Computed values

Within PBEsol, SrPdTe [I4₁md] is found to have a minimum optical phonon frequency ω_min at the Γ point (imaginary modes negative) of 46.57 cm⁻¹.
Within PET-OMAD-S (machine-learned potential), chalcopyrite AgAlSe₂ (uniaxial strain ε = +2% along [100]) is found to have a V/N of 24.1 Å³ per atom. As measured, unstrained AgAlSe2 (I-42d) has a volume of 23.83 Å³/atom (diffraction).
Within r2SCAN, Ni₂C [Pnnm] is found to have a calculated density of 7.673 g/cm^3, an average nearest-neighbor distance ⟨dNN⟩ of 1.902 Å, a lattice constant a of 4.107 Å, a b of 4.701 Å, a unit-cell parameter c of 2.901 Å and an avg. NN distance at the Ni site (3 neighbors) of 1.904 Å.
ordered Mg₀.₂₅Zn₀.₇₅Te [P3m1] was studied in r2SCAN (remark: without LO-TO splitting), where its maximum zone-center phonon frequency (no LO-TO splitting) equals 282 cm⁻¹.
Pt₂B [P4/mmm] was studied in r2SCAN+rVV10, where its V/N equals 12.8 Å³ per atom.
Within r2SCAN, Sr₂N₂Cl [C2/c] (with the lattice vectors of Ba₂N₂Cl) is found to have a minimum optical phonon frequency ω_min at the Γ point (imaginary modes negative) of 10.51 cm⁻¹.
Ti3InO [Cmmm] was studied in AM05, where its V/N equals 14.8 Å³ per atom.
Zr₂W₃Al [R3̄m] was studied in SevenNet-0 (machine-learned potential) (remark: without LO-TO splitting), where its maximum zone-center phonon frequency (no LO-TO splitting) equals 382 cm⁻¹.
NaIn₂I₃ [Immm] (-4.5% biaxial strain in (010), no Poisson relaxation) was studied in HSE06, where its calculated Eg^dir equals 2.215 eV.
CsGeO₆I [P312] was studied in PBE0+SOC, where its calculated Eg^dir equals 5.594 eV, its arithmetic mean of the Voigt and Reuss shear moduli equals 28.10 GPa, its VRH Young's modulus equals 72.93 GPa, its c11 equals 177.8 GPa, its c12 equals 77.88 GPa and its c13 equals 16.09 GPa.
rutile VO₂ (at 5 gigapascals) was studied in PBEsol, where its V/N equals 9.4 Å³ per atom. Experimentally, VO2 (P42/mnm) at ambient pressure has a volume of 9.77 Å³/atom (diffraction).
Within BEEF-vdW, ZrMoTe₄ [Pmmn] is found to have a V/N of 29.1 Å³ per atom.
SnIn₄Te₇ [P3̄m1] was studied in rVV10, where its V/N equals 32.6 Å³ per atom.
LaNi₂Al₃ [P6/mmm] was studied in PBEsol, where its V/N equals 16.5 Å³ per atom. Experiment gives LaNi2Al3 (Cmcm) a volume of 17.06 Å³/atom (diffraction).
HfTi₂AlC₄ [Pmmm] was studied in PET-OMAD-S (machine-learned potential), where its arithmetic mean of the Voigt and Reuss shear moduli equals 110.1 GPa, its VRH Young's modulus equals 282.6 GPa, its polycrystalline Poisson's ratio ν (Hill average) equals 0.283, its polycrystalline longitudinal sound velocity equals 7.275 km s⁻¹, its aggregate shear-wave velocity VS equals 4.002 km s⁻¹ and its elastic-constant Debye temperature TD equals 605.7 K.
Within PBEsol, ordered Sr₀.₅Ca₀.₅S [R3̄m] (+3% (101̄0) biaxial strain) is found to have an E(ε) − E(0) of 14.42 meV/atom and a mean in-plane stress σ∥ (positive = tensile) of 3.054 GPa.